First-principles data

According to HSE06, IrPt4Al5 [P4/m] (remark: doubtful: it includes the strain energy of another functional's geometry) has a formation energy from the elements of -1.09 eV per atom.
According to PET-OMat-S (machine-learned potential), 1T-PdTe₂ (uniaxial strain ε = -0.75% along [0001]) has a lowest ω_opt(Γ) (< 0 if imaginary) of 76.47 cm⁻¹.
At the CHGNet 0.3.0 (machine-learned potential) level, GeS₂ [P3₁21] ((0001) in-plane biaxial strain of -1.5%) shows a mean atomic volume of 22.8 Å³ per atom. As measured, unstrained GeS2 (I-42d) has a volume of 22.88 Å³/atom (diffraction).
According to LDA, CsLiMgO2 [C2/m] has a mean atomic volume of 14.4 Å³ per atom.
At the rev-vdW-DF2 level, BaIrRhO₆ [P312] (ε = +1% along [0001], all other strain components zero) shows a D(E) averaged from about 0.2 eV below to about 0.2 eV above E_F of 0.665 states/eV per atom.
According to PBEsol, Gd₂Ni₂GeSi [P6̄m2] has a density of 8.147 g/cm^3, a mean nearest-neighbour (NN) spacing of 2.563 Å, a lattice parameter a of 4.053 Å, a unit cell dimension c of 7.632 Å and a mean bond length between the Gd site and its 12 nearest neighbours of 3.019 Å.
According to PBEsol, WMoVCrC₂ [P4mm] has a mean atomic volume of 10.9 Å³ per atom.
According to HSE06, BaCaAuP [F4̄3m] has a calculated band-gap energy of 0.89 eV.
At the HSE06+D3 level, SnBr₄ [I4̄2m] shows a calculated band-gap energy of 4.00 eV.
At the HSE06 level, ordered Rb₂S₀.₅Se₀.₅ [P4/mmm] ((001) in-plane biaxial strain of -0.5%) shows a calculated band-gap energy of 2.79 eV.
At the PET-OMAD-S (machine-learned potential) level, Ag2Si [P4/nmm] shows a lowest ω_opt(Γ) (< 0 if imaginary) of 47.77 cm⁻¹.
At the PBEsol level, Ge4Si3C [Pm] shows a D(E) averaged from about 0.4 eV below to about 0.4 eV above E_F of 0.170 states/eV per atom.
According to r2SCAN, CaMgC₄ [Cmmm] has a density of 2.057 g/cm^3, a mean nearest-neighbour (NN) spacing of 1.610 Å, a mean interatomic distance between magnesium and its 2 nearest neighbouring atoms of 2.145 Å and a mean interatomic distance between calcium and its 2 nearest neighbouring atoms of 2.526 Å.
According to r2SCAN+D4, ordered K₁.₅Li₁.₅P [R3̄m] has a calculated band-gap energy of 1.68 eV.
According to r2SCAN+rVV10, MoPt₂Se₄Te₂ [C2/m] has a calculated band-gap energy of 0.00 eV.
According to PBEsol, W3Te4 [P63/m] (on the lattice of Nb3Te4) has a D(E) averaged from about 0.4 eV below to about 0.4 eV above E_F of 0.706 states/eV per atom.
At the GW (G₀W₀@r2SCAN) level, Ba₂Sb₂S₅ [P2₁/c] shows a calculated band-gap energy of 2.28 eV.
At the PBEsol level, Ti₂ZnIn [P4/mmm] shows an elastic stiffness constant C13 of 100.4 GPa, an elastic stiffness constant C33 of 153.3 GPa, an elastic stiffness constant C44 of 102.3 GPa, a VRH Poisson's ratio of 0.299, a polycrystalline longitudinal sound velocity of 5.198 km/s and a v_t (polycrystal) of 2.783 km/s.
According to PBEsol, CdMg2Se2Te [Cmc21] has a bulk modulus K of 45 GPa.
At the HSE06 level, MgZnO2 [I41/amd] (at 5 GPa) shows a calculated band-gap energy of 3.87 eV. Experiment gives MgZnO2 (alloy, P63mc) a band gap of 4.5 eV (film).
At the PBEsol level, InNbO4 [Pnc2] (+1.2% biaxial strain in the (001) plane) (remark: without LO-TO splitting) shows a highest phonon wavenumber at q = 0 (without LO–TO splitting) of 810 cm⁻¹. In experiments on unstrained InNbO4 (P2/c), the highest zone-centre phonon is 817 cm⁻¹ (powder, Raman spectroscopy).
According to PBEsol, Mo₂IrZn [P4/mmm] (with the lattice vectors of Fe₂IrZn) has a D(E) averaged from about 0.2 eV below to about 0.2 eV above E_F of 0.698 states/eV per atom and a mean Fermi speed of 4.548 10⁵ m/s.
According to r2SCAN+D3(BJ), KCN [Pmmn] has a mean atomic volume of 22.1 Å³ per atom.
According to EAM (force field), Ni₇Cu [Fm3̄m] has a lowest ω_opt(Γ) (< 0 if imaginary) of 138.5 cm⁻¹.
At the PBEsol level, TaPt8 [I4/mmm] (+1.6% uniaxial strain along [100], other dimensions held) (remark: without LO-TO splitting) shows a highest phonon wavenumber at q = 0 (without LO–TO splitting) of 175 cm⁻¹.
According to GFN1-xTB (tight binding), GaAl₂BP₄ [R3m] has a mean atomic volume of 19.4 Å³ per atom.
According to PBEsol, SrCu₂Ga [C2/m] has a lowest ω_opt(Γ) (< 0 if imaginary) of 70.46 cm⁻¹.
According to HSE06, Y₂Sc₂AlN₅ [R3m] (uniaxial strain ε = +2% along [11̄00]) has a lowest ω_opt(Γ) (< 0 if imaginary) of 102.2 cm⁻¹.
At the GFN1-xTB (tight binding) level, rock-salt TiC (uniaxial strain ε = -0.75% along [001]) shows an E_strained − E_unstrained of 0.620 meV atom⁻¹ and an applied uniaxial stress (σ > 0 for tension) of -2.807 GPa.
At the HSE06 level, CdGeP₂ chalcopyrite (uniaxial strain ε = -1% along [001]) shows a mean atomic volume of 22.4 Å³ per atom. Measurements on unstrained CdGeP2 (I-42d) find a volume of 22.15 Å³/atom (diffraction).
At the DD-r2SCANH+SOC level, Cd₄HgS₄Te [Imm2] ((001)-plane biaxial strain: +2%, cell clamped out of plane) shows a calculated band-gap energy of 1.15 eV.
At the HSE12s level, RhCu₂ [Fd3̄m] shows a mean atomic volume of 12.6 Å³ per atom.